Simulation summary

Compound & Symmetry & System & Theory & Remark & Result & experiment \\
\hline
δ-yttrium dihydride & - & - & DFT-PBEsol & - & cell volume per atom 11 Å³/atom & volume 11.71 Å³/atom (diffraction) \\
T′-neodymium cuprate & I4/mmm & - & optB86b-vdW & 4f moments left out & magnetic moment per atom 0.0 Bohr magnetons per atom & - \\
DyNiSb & F$\bar{4}$3m & r2SCAN-optimized structure & LAK & 4f levels left out & calculated bandgap 0.6 eV & band gap 0.13 eV (quoted experiment) \\
D022 niobium trialuminide & - & - & HSEsol & - & enthalpy of formation -0.5 eV atom⁻¹ & - \\
zinc-blende gallium arsenide & F$\bar{4}$3m & - & LAK & - & enthalpy of formation -0.5 eV atom⁻¹ & formation enthalpy -71 kJ/mol, or -0.368 eV/atom (298 K) \\
LaTi$_{2}$Al$_{20}$ & Fd$\bar{3}$m & - & DFT-r2SCAN & - & magnetic moment per atom 0.0 Bohr magnetons per atom & - \\
ilmenite nickel titanate & R$\bar{3}$ & - & PBE0 & without LO-TO splitting & highest Γ-point phonon frequency 726 cm-1 & highest zone-centre phonon 705 cm⁻¹ (powder, Raman spectroscopy) \\
lithium azide & C2/m & - & PBE0 & - & a-axis length 5.605 Å; b 3.342 Å; length of lattice vector c 4.901 Å; β 106.67 deg & a = 5.627, b = 3.319, c = 4.979 Å (on the paper's own axes) \\
xenotime holmium phosphate & - & - & rev-vdW-DF2 & - & B$_{0}$ 152 GPa & bulk modulus 152 GPa (zircon, single crystal, 300 K, high-pressure single-crystal XRD) \\
rutile MgF2 & P42/mnm & - & B3LYP & - & a-axis length 4.659 Å; length of lattice vector c 3.063 Å & a = 4.62 Å (tP6) \\
Fe2BP3O12 & P63/m & - & DFT-r2SCAN & - & enthalpy of formation -2.2 eV atom⁻¹ & - \\
Ni3P & I-4 & - & r2SCAN-L & - & cell volume per atom 11 Å³/atom & volume 10.98 Å³/atom (diffraction) \\
BiSbTeSe2 & R3m & - & DFT-PBEsol & - & total (electronic + ionic) dielectric constant 79 & BiSbTeSe2 (alloy, R-3m): static permittivity 200 (in the basal plane, Drude-Lorentz fit of far-infrared reflectivity) \\
CaC2-type cerium dicarbide & - & - & HSE06+D3 & - & cell volume per atom 16 Å³/atom & volume 16.21 Å³/atom (diffraction) \\
ε-iron monosilicide & - & - & revTPSS & - & orientation-averaged shear modulus G 167 GPa; tensile modulus (isotropic) 408 GPa; effective isotropic Poisson ratio 0.224; C$_{11}$ 451 GPa; C$_{12}$ 145 GPa; C$_{13}$ 145 GPa & shear modulus 116.5 GPa (ultrasonic interferometry with synchrotron X-rays), Young's modulus 312 GPa (polycrystal, 273 K, flexural resonance), C11 346.3 GPa (single crystal, 6.5 K, ultrasonic pulse-echo), C12 112.9 GPa (single crystal, 292.8 K, ultrasonic pulse-echo) \\
tetraindium triselenide & Pnnm & - & HSEsol & - & a-axis length 12.284 Å; b 15.239 Å; length of lattice vector c 4.075 Å & a = 12.308 Å (single crystal, single-crystal X-ray diffraction, on the paper's own axes) \\